At the r2SCANh level, HfMg2N4Zr (space group #10) (+2% biaxial strain in the (001) plane) shows a computed smallest valence-to-conduction band gap at the same k-point of 2.118 eV.

According to HSE06, AlLaO9Y4 (space group #8) has a computed smallest valence-to-conduction band gap at the same k-point of 5.215 eV.

According to GW (G₀W₀@PBEsol), STe5Zn6 (space group #156) (+3% biaxial strain in the (10-10) plane, other dimensions held) has a computed smallest valence-to-conduction band gap at the same k-point of 1.067 eV.

According to DD-RSH-CAM, Bi2WO6 (space group C2/m) (-3% biaxial strain in the (100) plane) has a computed smallest valence-to-conduction band gap at the same k-point of 3.509 eV.

According to GLLB-SC, CuGaO3SSr2 (space group #129) (+5.4% shear strain between [001] and [110]) has a computed smallest valence-to-conduction band gap at the same k-point of 1.961 eV. In the lab, unstrained CuGaO3SSr2 (P4/nmm) shows a band gap of 2.43 eV (powder, diffuse reflectance).

According to DD-r2SCANH, Bi2Ge2O7 (space group #227) (+2.4% uniaxial strain along [001]) has a computed smallest valence-to-conduction band gap at the same k-point of 4.704 eV.

According to WC, AgHgPS4 (space group I-4) has a computed smallest valence-to-conduction band gap at the same k-point of 1.676 eV. In the lab, AgHgPS4 (Pc) shows a band gap of 2.63 eV (optical band gap).

At the TPSSh level, CdHfKS4Tl (space group #23) shows a computed smallest valence-to-conduction band gap at the same k-point of 3.495 eV.